CaCuAs2O7 (P21/c): calculated and measured properties

Volume
- calculated, DFT-PBEsol: 12.77 Å³/atom
- calculated, DFT-r2SCAN: 12.82 Å³/atom
- calculated, r2SCAN+U: 12.84 Å³/atom
- lab: 12.97 Å³/atom (diffraction)